Na5Al4F17 (Immm) was studied in r²SCAN, where its volume equals 12 Å3/atom.

BaAuSeF (Cmme, orthorhombic) was studied in r²SCAN+rVV10, where its volume equals 23 Å3/atom.

the manganese iron arsenide MnFeAs₂ (C2/m, monoclinic) was studied in r²SCAN, where its volume equals 16 Å3/atom.

rocksalt SrSe was studied in r²SCAN, where its volume equals 31 Å3/atom. Measurements on SrSe (Fm-3m) find a volume of 30.23 Å³/atom (diffraction).

the barium zinc sulfide Ba₂ZnS₃ (Cmc2₁, orthorhombic) was studied in r²SCAN, where its volume equals 27 Å3/atom. Experimentally, Ba2ZnS3 (Pnma) has a volume of 26.74 Å³/atom (diffraction).

Within PBE, the silver manganese fluoride AgMn₃F₁₀ (C2/m, monoclinic) is found to have a volume of 14 Å3/atom.

the hafnium indium boride HfInB (P-6m2, hexagonal) was studied in r²SCAN, where its volume equals 17 Å3/atom.

Within r²SCAN+U, CsFeCr2O8 (C2/m) is found to have a volume of 17 Å3/atom.

the lithium beryllium oxide Li₂BeO₂ (Iba2, orthorhombic) was studied in r²SCAN, where its volume equals 8 Å3/atom.

Gd₇Lu₂O₃N₇ (R3m, rhombohedral) was studied in r²SCAN, where its volume equals 15 Å3/atom.

Within HSE06, double perovskite Ca₂AlNbO₆ is found to have a volume of 11 Å3/atom.

PbBiCuFe₂S₆ (Cm, monoclinic) was studied in r²SCAN, where its volume equals 22 Å3/atom.